First-principles data

CaAg₂SiSe₄ (I222) was studied in DFT (r2SCAN), where its ΔEf equals -0.80 eV atom⁻¹.
Within r²SCAN+U, the lithium vanadium oxide LiVO₂ (Cmc2₁) is found to have a maximum on-site magnetic moment of 1.46 μB, a magnetisation μ0M of 0.00 T and an energy of the lowest non-ferromagnetic order relative to the ferromagnetic state of -59 meV per magnetic atom.
Within DFT (r2SCAN), the (101) face of orthorhombic nickel monogermanide (Pnma) (NSP calculation) is found to have a WF of 4.94 eV.
Within DFT (r2SCAN), vanadyl molybdate (P4/n) is found to have a net magnetic moment μ of 0.00 μ_B/atom.
Within r²SCANh, SrGa2Te4 (Fddd) is found to have a V/N of 33.8 A^3/atom. As measured, SrGa2Te4 (Cccm) has a volume of 32.54 Å³/atom (diffraction).
ScSbO4 (I41md) (temperature: 300) was studied in DFT (r2SCAN), where its largest eigenvalue of κ_lat (r2SCAN, phonon BTE, T = 300 K) equals 22.10 W/mK, its isotropic average of the lattice thermal conductivity tensor at room temperature without isotopic disorder (phonon Boltzmann equation, r2SCAN meta-GGA) equals 19.72 W/mK, its τ_4ph⁻¹/τ_tot⁻¹ for heat-carrying modes (r2SCAN-BTE, T = 300 K) equals 2.9 %, its r2SCAN BTE mean free path Λ50 at 50% thermal conductivity accumulation at room temperature equals 74.6 nm, its a-axis lattice thermal conductivity at room temperature (r2SCAN, phonon BTE) equals 18.42 W/mK and its κ_lat,b (300 K, BTE, r2SCAN) equals 18.42 W/mK.
Within DFT (r2SCAN), the chromium tungsten oxide CrWO₄ (C2/m) (temperature: 300) (remark: without scattering by spins) is found to have a largest eigenvalue of κ_lat (r2SCAN, phonon BTE, T = 300 K) of 52.12 W/mK, an isotropic average of the lattice thermal conductivity tensor at room temperature without isotopic disorder (phonon Boltzmann equation, r2SCAN meta-GGA) of 36.70 W/mK, an a-axis lattice thermal conductivity at room temperature (r2SCAN, phonon BTE) of 26.85 W/mK, a κ_lat,b (300 K, BTE, r2SCAN) of 52.12 W/mK and a lattice contribution to the c-axis thermal conductivity at room temperature from Boltzmann transport theory at the r2SCAN level of 29.76 W/mK.
Within DFT (r2SCAN), Mg₂AlB₄O (R3̄m) is found to have a calculated E_gap of 0.00 eV.
the thallium indium selenide Tl₃InSe₄ (I4̄2m) (temperature: 600, bands: hse06, carriers: electrons, doping: 19) was studied in r²SCAN's bands fitted to HSE06's (with spin-orbit coupling), where its band gap used in the calculation (HSE06 with spin-orbit coupling) equals 0.85 eV.
MgBeMo3O8 (P3m1) was studied in hybrid DFT (HSE06), where its calculated Eg (direct) equals 3.15 eV, its calculated band gap including spin-orbit coupling equals 3.14 eV and its mass per unit volume equals 5.62 g/cm³.
Within r²SCAN+rVV10, the (110) surface of ZnTe (F-43m) is found to have a surface formation energy of 0.44 J/m². As measured, it has a surface energy of 0.56 J/m² ((110) face, fracture energy, fracture experiments).
Within Boltzmann equation in PET-OMat, on a structure that the potential relaxed and DFT didn't, the magnesium manganese oxide Mg₄MnO₅ (R3̄m) (temperature: 300, grain: 20) is found to have a mean phonon thermal conductivity κph at room temperature from the Peierls-Boltzmann equation with a learned interatomic potential of 15.33 W/mK, a largest principal value of the lattice thermal conductivity tensor at room temperature (machine learning interatomic potential, phonon BTE) of 17.66 W/mK, a lowest principal lattice thermal conductivity (LTC) at room temperature from a phonon BTE calculation with a machine learning potential (MLP) of 10.67 W/mK, a MLIP-based Boltzmann-transport lattice thermal conductivity anisotropy (highest/lowest direction) at room temperature of 1.66, a mean phonon thermal conductivity κph at room temperature for isotopically pure material (Boltzmann transport, machine-learned force field) of 16.06 W/mK and a mode-averaged relative phonon linewidth ⟨Γ/ω⟩ (MLFF + BTE, 300 K) of 1.38 %.